formula & space group & system & functional & remark & cell volume per atom [Å^3/atom] & lab value \\
\hline
monoclinic La2IrAg & P2_1/m & - & HSE06 & - & 27.1 & - \\
magnesite (magnesium carbonate) & - & at 10 GPa & optPBE-vdW & - & 8.8 & MgCO3 (R-3c) at ambient pressure: volume 9.32 Å³/atom (diffraction) \\
La2Cu2GeGa & P-6m2 & - & SG4 & - & 21.5 & - \\
Pb2TeCl2 & C2/m & - & LDA & - & 29.5 & - \\
orthorhombic Na2CuAs & Cmcm & +2% uniaxial strain along [001] & SevenNet-l3i5 (machine-learned potential) & - & 21.5 & - \\
monoclinic calcium pyroniobate & C2/m & - & LDA & - & 15.3 & Ca2Nb2O7 (Pna21): volume 12.73 Å³/atom (293 K, diffraction) \\
monoclinic As3PTe6 & Pm & - & r²SCAN+D3(BJ) & doubtful: the cells may differ in a second way, such as a distortion that only some of them made, so their differences needn't come from the stated change & 28.1 & - \\
monoclinic Mg6Hf2ZrIn3 & C2/m & at 8 GPa & HSE06 & - & 19.3 & - \\
PbMg3SeTe3 & P3m1 & - & HSE06 & - & 34.6 & - \\
Ca2PdGe & Amm2 & - & PBEsol & - & 24.4 & - \\
tetragonal ZnTa2Se6 & P4_2/mnm & - & r2SCAN & - & 23.5 & - \\
orthorhombic Ca3SnF2 & Cmcm & - & PET-MAD-S 1.6 (machine-learned potential) & - & 23.2 & - \\
monoclinic ZrTiS3Se & Cm & - & LDA & - & 19.9 & - \\
tetragonal ScRh2Si2 & I4/mmm & - & LDA & - & 14.9 & - \\
trigonal In2Ga2STe3 & P3m1 & -3% biaxial strain in the (0001) plane & HSE06+D3(BJ) & - & 27.7 & - \\
trigonal GaAl5As5Sb & P3m1 & - & PET-OMat-S (machine-learned potential) & - & 24.6 & - \\